{"formula": "MnGaGe", "sg": "P4/nmm", "case": "+0.5% biaxial strain in the (100) plane", "xc": "GGA-PBE", "atomic volume [Å³ per atom]": 15}
{"formula": "RuIrCo", "sg": "Imm2", "xc": "PET-OMat-S (machine-learned potential)", "atomic volume [Å³ per atom]": 13}
{"formula": "NaMgSb", "sg": "#129", "xc": "PBEsol+D3(BJ)-ATM", "atomic volume [Å³ per atom]": 26, "expt.": "volume 27.57 Å³/atom (diffraction)"}
{"formula": "EuCoZn12", "sg": "#226", "xc": "PBE+U", "atomic volume [Å³ per atom]": 16}
{"formula": "FePdNi", "sg": "#44", "case": "uniaxially strained by -2% along [010]", "xc": "GGA-PBEsol", "atomic volume [Å³ per atom]": 12}
{"formula": "Ba2RuNbO6", "sg": "P4/mmm", "case": "+1.6% biaxial strain in the (110) plane", "xc": "MACE-MPA-0 (machine-learned potential)", "atomic volume [Å³ per atom]": 14}
{"formula": "Li2AuBi", "sg": "#216", "case": "at 2.5 GPa", "xc": "MACE-MPA-0 (machine-learned potential)", "atomic volume [Å³ per atom]": 19, "expt.": "Li2AuBi (F-43m) at ambient pressure: volume 18.38 Å³/atom (diffraction)"}
{"formula": "RhPb", "sg": "P63/mmc", "xc": "PET-OMat-S (machine-learned potential)", "atomic volume [Å³ per atom]": 21, "expt.": "RhPb (P6/mmm): volume 20.61 Å³/atom (diffraction)"}
{"formula": "Zn4SeTe3", "sg": "#156", "xc": "SevenNet-l3i5 (machine-learned potential)", "atomic volume [Å³ per atom]": 28}
{"formula": "Ba6GaN5", "sg": "P63/mcm", "xc": "MACE-MPA-0 (machine-learned potential)", "atomic volume [Å³ per atom]": 25}
{"formula": "Mg2SbI", "sg": "#160", "xc": "SevenNet-l3i5+D3(BJ) (machine-learned potential)", "atomic volume [Å³ per atom]": 33}
{"formula": "GaBP2", "sg": "#115", "xc": "r²SCAN", "atomic volume [Å³ per atom]": 16}